First-principles data

compound; symmetry; case; functional; net spin moment [μ_B/atom]; lab value
CoPt3; C2/m, monoclinic; +3.6% biaxial (001) strain at constant perpendicular cell length; HSE12s; 0.9; unstrained Co0.25Pt0.75 (Pm-3m): saturation moment per atom 0.61 μB
Ba2MnZn2As2O2; I4/mmm, tetragonal; -1% (001) biaxial strain; HSE; 0.6; -
CoTiNi2N; P4/mmm, tetragonal; using the CoPtNi2N cell parameters; MS0; 0.2; -
GdGa3O6; R3, rhombohedral; -; MGGAC; 0.7; -
La2FeZnO6; R-3, rhombohedral; under 15 GPa; GGA-PBEsol; 0.2; -
CuC2N2S2; C2/m; -; HSE; 0.1; -
Cu3CdZn2O6; P3m1, trigonal; -; TASK; 0.2; -
HfV2C; Cmmm; on the lattice of HfTi2C; LAK; 0.2; -
TaFeNiAl; F-43m; -; HSE; 0.5; -
NiPtCu2; C2/m; -; HSE; 0.3; -
La2Mn2O3S2; I4/mmm, tetragonal; using the La2Fe2O3S2 cell parameters; r²SCAN; 1.1; -
FeRhNi; I4mm, tetragonal; -; LDA (VWN); 1.0; -